{"compound": "cubic zinc sulfide", "system": "[111] axis strained uniaxially by +0.75%", "method": "Stillinger-Weber (force field)", "V/N [Å^3/atom]": 20, "observed": "unstrained ZnS (F-43m): volume = 20.51 Å³/atom (diffraction)"}
{"compound": "TiNbCu4Al2", "space_group": "P4/mmm", "method": "PBE", "V/N [Å^3/atom]": 14}
{"compound": "B2 MgPd", "method": "PET-MAD-S 1.6 (machine-learned potential)", "V/N [Å^3/atom]": 16, "observed": "volume = 15.78 Å³/atom (diffraction)"}
{"compound": "TiSi2O6", "space_group": "C2", "method": "PBE", "V/N [Å^3/atom]": 15}
{"compound": "MgSn3O4", "space_group": "Cm", "system": "+2.4% uniaxial strain along [001]", "method": "r2SCAN+rVV10", "V/N [Å^3/atom]": 16}
{"compound": "Ga2AlSb3", "space_group": "I-4m2", "method": "PET-MAD-S 1.6+D3(BJ) (machine-learned potential)", "V/N [Å^3/atom]": 29}
{"compound": "rhombohedral BiFeO3", "space_group": "R3c", "system": "+1.2% biaxial strain in the (0001) plane", "method": "MACE-MPA-0 (machine-learned potential)", "V/N [Å^3/atom]": 13, "observed": "unstrained BiFeO3 (R3c): volume = 12.47 Å³/atom (295 K, diffraction)"}
{"compound": "MgPt", "space_group": "P2_13", "method": "EAM (force field)", "V/N [Å^3/atom]": 18}
{"compound": "Ge2CO2", "space_group": "I-4m2", "system": "(001) in-plane biaxial strain of -0.5%", "method": "r2SCAN+D3(BJ)", "V/N [Å^3/atom]": 12}
{"compound": "CaAgAs", "space_group": "P6_3/mmc", "method": "PBEsol", "V/N [Å^3/atom]": 22, "observed": "CaAgAs (P-62m): volume = 21.32 Å³/atom (diffraction)"}
{"compound": "PtPd2NiGe4", "space_group": "Pm", "method": "PBE", "V/N [Å^3/atom]": 16}
{"compound": "PtNiSi", "space_group": "F-43m", "system": "at p = 2.5 GPa", "method": "MACE-MPA-0 (machine-learned potential)", "V/N [Å^3/atom]": 15}